Simulation summary

At the DFT-r2SCAN level, rhombohedral gadolinium aluminate (GdAlO₃) [No. 167] shows a pressure coefficient of the highest-frequency mode of 5.5 cm-1/GPa, a −∂ln ν/∂ln V for the topmost phonon mode of 1.49, a lowest Grüneisen parameter among modes from 50 cm-1 upward of 0.22 and an incompressibility of 210 GPa. When GdAlO3 (perovskite, Pnma) is measured, the bulk modulus is 203 GPa (isotropic aggregate).
At the r2SCAN+rVV10 level, monoclinic diselenium pentoxide (Se₂O₅) [No. 14] shows a pressure coefficient of the highest-frequency mode of -3.4 cm-1/GPa, a −∂ln ν/∂ln V for the topmost phonon mode of -0.07, a lowest Grüneisen parameter among modes from 50 cm-1 upward of -0.21 and an incompressibility of 21 GPa.
At the DFT-r2SCAN level, trigonal C1 Hf2 N4 [No. 164] shows a pressure coefficient of the highest-frequency mode of 5.9 cm-1/GPa, a −∂ln ν/∂ln V for the topmost phonon mode of 0.50, a lowest Grüneisen parameter among modes from 50 cm-1 upward of -0.25 and an incompressibility of 179 GPa.
At the DFT-r2SCAN level, anhydrite (calcium sulfate) shows a pressure coefficient of the highest-frequency mode of 5.8 cm-1/GPa, a −∂ln ν/∂ln V for the topmost phonon mode of 0.34, a lowest Grüneisen parameter among modes from 50 cm-1 upward of -2.3 and an incompressibility of 68 GPa. Experiment gives it a bulk modulus of 56 GPa (anhydrite).
According to DFT-r2SCAN, L10 MnIr has a pressure coefficient of the highest-frequency mode of 2.3 cm-1/GPa, a −∂ln ν/∂ln V for the topmost phonon mode of 2.13, a lowest Grüneisen parameter among modes from 50 cm-1 upward of 1.98 and an incompressibility of 224 GPa.
At the DFT-r2SCAN level, monoclinic ordered BeGeAs₀.₅P₁.₅ [No. 5] shows a pressure coefficient of the highest-frequency mode of 11.1 cm-1/GPa, a −∂ln ν/∂ln V for the topmost phonon mode of 1.64, a lowest Grüneisen parameter among modes from 50 cm-1 upward of -0.5 and an incompressibility of 87 GPa.
According to DFT-r2SCAN, orthorhombic Ge1 Pt1 Y1 [No. 62] has a pressure coefficient of the highest-frequency mode of 3.0 cm-1/GPa, a −∂ln ν/∂ln V for the topmost phonon mode of 1.66, a lowest Grüneisen parameter among modes from 50 cm-1 upward of 1.2 and an incompressibility of 129 GPa.
At the DFT-r2SCAN level, beta-Ga2O3 [C2/m] shows a pressure coefficient of the highest-frequency mode of 4.9 cm-1/GPa, a −∂ln ν/∂ln V for the topmost phonon mode of 1.17, a lowest Grüneisen parameter among modes from 50 cm-1 upward of -1.15 and an incompressibility of 181 GPa. In experiments on it, the bulk modulus is 185 GPa (β, Voigt average from measured single-crystal stiffnesses).
At the DFT-r2SCAN level, rhombohedral Ba4 Bi1 O6 [No. 167] shows a pressure coefficient of the highest-frequency mode of 5.9 cm-1/GPa, a −∂ln ν/∂ln V for the topmost phonon mode of 0.98, a lowest Grüneisen parameter among modes from 50 cm-1 upward of 0.89 and an incompressibility of 76 GPa.
According to DFT-r2SCAN, cubic perovskite SrNbO₃ [No. 221] has a pressure coefficient of the highest-frequency mode of 8.2 cm-1/GPa, a −∂ln ν/∂ln V for the topmost phonon mode of 2.55, a lowest Grüneisen parameter among modes from 50 cm-1 upward of 0.34 and an incompressibility of 189 GPa.
According to DFT-r2SCAN, NaHSO4·H2O [Cc] has a pressure coefficient of the highest-frequency mode of -5.1 cm-1/GPa, a −∂ln ν/∂ln V for the topmost phonon mode of -0.04, a lowest Grüneisen parameter among modes from 50 cm-1 upward of -1.3 and an incompressibility of 28 GPa.
According to r2SCAN+rVV10, AgGaTeS [I212121] has a pressure coefficient of the highest-frequency mode of 8.6 cm-1/GPa, a −∂ln ν/∂ln V for the topmost phonon mode of 1.39, a lowest Grüneisen parameter among modes from 50 cm-1 upward of -0.4 and an incompressibility of 53 GPa.
According to DFT-r2SCAN, orthorhombic barium yttrium oxide (BaY₂O₄) [No. 62] has a pressure coefficient of the highest-frequency mode of 5.5 cm-1/GPa, a −∂ln ν/∂ln V for the topmost phonon mode of 1.18, a lowest Grüneisen parameter among modes from 50 cm-1 upward of 0.58 and an incompressibility of 123 GPa.
According to r2SCAN+rVV10, AgTaO(SeO3)2 [Cmcm] has a pressure coefficient of the highest-frequency mode of 3.8 cm-1/GPa, a −∂ln ν/∂ln V for the topmost phonon mode of 0.19, a lowest Grüneisen parameter among modes from 50 cm-1 upward of -0.2 and an incompressibility of 47 GPa.
According to r2SCAN+rVV10, stannite Cu2CdSiTe4 [I-42m] has a pressure coefficient of the highest-frequency mode of 7.8 cm-1/GPa, a −∂ln ν/∂ln V for the topmost phonon mode of 1.25, a lowest Grüneisen parameter among modes from 50 cm-1 upward of -0.2 and an incompressibility of 57 GPa.
At the DFT-r2SCAN level, tetragonal iron monoaluminide (FeAl) [No. 123] shows a pressure coefficient of the highest-frequency mode of 4.8 cm-1/GPa, a −∂ln ν/∂ln V for the topmost phonon mode of 1.44, a lowest Grüneisen parameter among modes from 50 cm-1 upward of 1.44 and an incompressibility of 103 GPa. As measured, FeAl (Pm-3m) has a bulk modulus of 152 GPa.